First-principles data

When α-bismuth ferrite (+1% [0001] uniaxial strain) is calculated with PBEsol (remark: not the ground state; doubtful), the ΔE vs. the undeformed cell is 0.365 meV per atom and the σ_uniaxial (tensile > 0) is 1.037 GPa. In the lab, MgAg (Pm-3m) shows a C11 of 83.8 GPa (beta', single crystal, 300 K) and a C12 of 59.3 GPa (beta', single crystal, 77 K). When B2 MgAg (Pm-3m, cubic) is calculated with PBE, the DOS near EF (about ±0.2 eV) is 0.288 states/eV per atom, the average electron speed at the Fermi level is 12.62 10⁵ m/s, the G_Hill is 28.70 GPa, the Young's modulus E in the Hill approximation is 74.96 GPa, the stiffness matrix element C11 is 81.31 GPa and the stiffness matrix element C12 is 55.89 GPa. When monoclinic TiSn3S5Se3 (Pm, monoclinic) is calculated with PBE+D3(BJ), the cell parameter a is 6.432 Å, the b-axis length is 3.660 Å, the lattice parameter c is 11.51 Å, the crystallographic density Dx is 4.910 g/cm3, the mean nearest-neighbor separation is 2.561 Å and the lattice parameter β (conventional cell) is 90.79 °. When EuRh9Ge4 (I4/mcm) is calculated with PBE+U, the formation energy per atom is -0.4 eV atom⁻¹. When trigonal PbHgSSe (P3m1, trigonal) is calculated with PBE, the average volume per atom is 34 Å3/atom. When Ga3InAs3Sb (Cm) is calculated with HSE06, the calculated lowest direct band-gap energy E_dir is 0.739 eV. In the lab, NaInBr4 (P212121) shows a volume of 32.80 Å³/atom (diffraction). We ran rev-vdW-DF2 on rhombohedral NaInBr4 (R-3m, rhombohedral) and found that its average volume per atom is 30 Å3/atom. When tetragonal Ti2CoCu (P4/mmm, tetragonal) ((100) biaxial strain, ε = -2%) is calculated with PBEsol, the net magnetic moment μ is 0.0 Bohr magnetons per atom.